Simulation summary

r2SCAN+SOC run on WCrSi4C6 (P3m1) finished: magnetization M = 0.17 μB per atom
BEEF-vdW run on Ca2CdSeO6 (Fm-3m) finished: V/N = 12.9 Å³ per atom
HSE06+D3 run on Cu3ScAl2Se6 (C2) finished: average nearest-neighbor distance at the 8-coordinate Sc site = 2.729 angstrom
r²SCAN run on MoMnIrGe (F-43m) (remark: doubtful) finished: a = 6.080 angstrom, theoretical density = 12.29 g/cm^3, average nearest-neighbour interatomic distance = 2.633 angstrom
r²SCAN run on D03 triiron silicide finished: V/N = 11.1 Å³ per atom [lab value: volume 11.34 Å³/atom (diffraction)]
r²SCAN run on Y2O3 (Pbcn) finished: theoretical density = 5.318 g/cm^3, average nearest-neighbour interatomic distance = 2.235 angstrom, a = 8.323 angstrom, unit-cell parameter b = 5.764 angstrom, unit-cell parameter c = 5.879 angstrom, min. NN distance for Y = 2.232 angstrom [lab value: Y2O3 (Ia-3): density 5.01 g/cm³ (theoretical density)]
PBEsol run on BaRhO6Br (P312) (remark: doubtful) finished: mean high-frequency relative permittivity = 12.47, long-wavelength index of refraction (isotropic average) = 3.532
LDA run on CdScPS (R3m) finished: V/N = 24.1 Å³ per atom
PET-OMat-S (machine-learned potential) run on CoNb2Si2 (C2/m) finished: V/N = 14.4 Å³ per atom
r²SCAN run on W3Si4C7 (R3m), at 7.5 GPa finished: density of electronic states g(E) within roughly 0.4 eV on either side of the Fermi level = 0.304 states/eV per atom
LDA run on Cu2MnSiS3Se (Cm), at 7.5 GPa finished: magnetization M = 0.62 μB per atom
LDA run on Fe3AlB4 (Pmmm) (remark: doubtful: it includes the strain energy of another functional's geometry) finished: heat of formation = -0.35 eV per atom
mBEEF run on Sn7S2Se2Te3 (R-3m) (remark: doubtful: it includes the strain energy of another functional's geometry) finished: heat of formation = -0.26 eV per atom
PBEsol run on CaCrO2 (P4/mmm) (remark: not the ground state) finished: reflectance at 589 nm = 25.00 %, real refractive index (589 nm) = 1.340, imaginary part of the refractive index at 589 nm = 1.293, real refractive index (193 nm) = 1.972, imaginary part of the refractive index at 193 nm = 1.007
AM05 run on Zr2Ir2InAl (P-6m2) finished: density of electronic states g(E) within roughly 0.2 eV on either side of the Fermi level = 0.557 states/eV per atom
AK13 run on MgZn5S4Se2 (P3m1), P = 2 GPa finished: theoretical energy band gap = 3.17 eV